## Zn2SSe (space group Cm), -0.5% uniaxial strain along [100]
r2SCAN meta-GGA results
volume per atom: 21.1 A^3/atom

## Rb2Ag2ZrSe4 (space group C222)
PET-OMAD-S (machine-learned potential) results
volume per atom: 28.9 A^3/atom

## monoclinic aluminium niobate, +1.6% uniaxial strain along [010]
DFT (PBEsol) results
volume per atom: 11.8 A^3/atom

## MgCdGe (space group F-43m)
PET-OMAD-S (machine-learned potential) results
volume per atom: 21.7 A^3/atom

## BaCaHgP2 (space group Cmc21)
DFT (PBEsol) results
volume per atom: 25.5 A^3/atom

## Au2CuBi (space group Fm-3m)
r2SCAN meta-GGA results
volume per atom: 19.5 A^3/atom

## InAl11O17 (space group P63/mmc)
PET-OMat-S (machine-learned potential) results
volume per atom: 11.0 A^3/atom

## PbBi2O6 (space group P-31m), at 7.5 GPa
MACE-MPA-0 (machine-learned potential) results
volume per atom: 15.1 A^3/atom

## Cs3Tl2GaO6 (space group C2/m), +0.75% biaxial strain in the (010) plane
HSE06 hybrid DFT results
volume per atom: 17.0 A^3/atom

## Ga4NP2As (space group P3m1)
GFN1-xTB (tight binding) results
volume per atom: 20.5 A^3/atom

## NbTe4 (niobium tetratelluride) (space group P4/mcc), -0.75% biaxial strain in the (100) plane
MACE-MPA-0 (machine-learned potential) results
volume per atom: 29.1 A^3/atom
experimental value: unstrained NbTe4 (P4/mcc): volume 27.67 Å³/atom (diffraction)

## Cd3S2Te (space group Cm), Cm order
DFT (PBEsol) results
remark: doubtful: it relaxed to a cell whose proportions differ from the given one's by over 8%
volume per atom: 27.7 A^3/atom

## SnS (space group P-6m2)
PET-OMat-S (machine-learned potential) results
volume per atom: 25.1 A^3/atom
experimental value: SnS (Pnma): volume 24.31 Å³/atom (diffraction)

## Sr2HfNiO6 (space group P4/mmm), P4/mmm order with 33% unlike pairs
DFT (PBEsol) results
remark: doubtful
volume per atom: 12.4 A^3/atom

## WOCl4 (tungsten(VI) oxytetrachloride) (space group I4)
optB88-vdW results
volume per atom: 23.2 A^3/atom
experimental value: volume 23.94 Å³/atom (diffraction)

## Ge4SiC (space group P3m1)
DFT (PBEsol) results
volume per atom: 18.4 A^3/atom

## Ge3SiC2 (space group Cm), at 2.5 GPa
PET-OMat-S (machine-learned potential) results
volume per atom: 14.8 A^3/atom

## Sc2Ag2Cu2MgIn (space group P-4m2)
HSE06 hybrid DFT results
volume per atom: 18.0 A^3/atom

## Pt3Au2Ga2 (space group R-3m)
BEEF-vdW results
volume per atom: 17.4 A^3/atom

## Hf3ZrC2 (space group Pm)
r2SCAN meta-GGA results
volume per atom: 16.5 A^3/atom

## Ge7Si (space group Cm), +0.75% uniaxial strain along [100]
DFT (PBEsol) results
volume per atom: 22.7 A^3/atom

## Na2La2SbCl5 (space group I4/mmm)
r2SCAN+D3(BJ) results
volume per atom: 33.8 A^3/atom

## Hf2N (dihafnium nitride) (space group I41/amd), +1.6% uniaxial strain along [110]
DFT (PBEsol) results
volume per atom: 15.3 A^3/atom

## SrPtTl6 (space group P4/mmm)
MACE-MPA-0 (machine-learned potential) results
remark: doubtful: it relaxed to a cell whose proportions differ from the given one's by over 8%
volume per atom: 31.3 A^3/atom

## Hf3FeIr2 (space group P4/mmm), -2.4% biaxial strain in the (001) plane
r2SCAN meta-GGA results
volume per atom: 16.4 A^3/atom

## CaIrO3 (calcium iridate) (space group P6322)
CHGNet 0.3.0 (machine-learned potential) results
volume per atom: 14.0 A^3/atom
experimental value: CaIrO3 (Cmcm): volume 11.30 Å³/atom (100 K, diffraction)

## FeRhPdGa (space group F-43m)
OFR2 results
volume per atom: 13.5 A^3/atom

## ZnSe (zinc(II) selenide) (space group P63/mmc)
r2SCAN meta-GGA results
volume per atom: 19.0 A^3/atom
experimental value: ZnSe (F-43m): volume 22.55 Å³/atom (diffraction)

## YNiIn (space group P-62m), +2% biaxial strain in the (10-10) plane
SevenNet-l3i5 (machine-learned potential) results
volume per atom: 20.7 A^3/atom

## VAsSiO (space group Pmma)
PET-OMat-S (machine-learned potential) results
volume per atom: 15.0 A^3/atom

## Ir2Ta (space group Pnma)
HSE06 hybrid DFT results
volume per atom: 15.2 A^3/atom

## NpBr4 (neptunium tetrabromide) (space group I41/amd)
r2SCAN meta-GGA results
volume per atom: 31.8 A^3/atom